{"formula": "copper oxide (CuO)", "sg": "No. 131", "xc": "DFT (PBEsol)", "remark": "doubtful: it includes the strain energy of another functional's geometry", "formation enthalpy [eV per atom]": -0.64, "experiment": "CuO (tenorite, C2/c): formation enthalpy -37.6 kcal/mol (298 K)"}
{"formula": "Ag2GeS3", "sg": "No. 36", "case": "(100) face, 17.5 Å film", "xc": "DFT (LDA)", "theoretical band gap Eg [eV]": 0.76, "experiment": "bulk Ag2GeS3 (Cmc21): band gap 1.98 eV (optical absorption edge)"}
{"formula": "intermetallic W4Ag", "sg": "No. 139", "xc": "EAM (force field)", "compression modulus [GPa]": 258}
{"formula": "CoNiGeSi", "sg": "No. 25", "case": "(110) face, 6.7 Å film", "xc": "DFT (PBEsol)", "electronic density of states near the Fermi level (within about 0.2 eV) [states/eV per atom]": 0.686}
{"formula": "ordered Si0.5Sn0.5", "sg": "No. 156", "case": "point defect V_Sn^{0} (site 1 of 3), 24-atom cell, Si-rich", "xc": "SCAN", "remark": "doubtful: it includes the strain energy of another functional's geometry", "formation enthalpy [eV]": 2.39}
{"formula": "P2S3", "sg": "No. 2", "case": "ultrathin sheet, 1 layer", "xc": "PBE+D3(BJ)", "cleaving energy [J/m²]": 0.29}
{"formula": "δ′-Ti2N", "xc": "DFT (PBE)", "electronic density of states near the Fermi level (within about 0.4 eV) [states/eV per atom]": 0.472}
{"formula": "Si6Ge5C", "sg": "No. 1", "xc": "GFN1-xTB (tight binding)", "remark": "doubtful: the cell and its end members may not have kept one structure", "mixing energy relative to SiGe and SiC in the Cmc21 structure [meV per atom]": -17.14}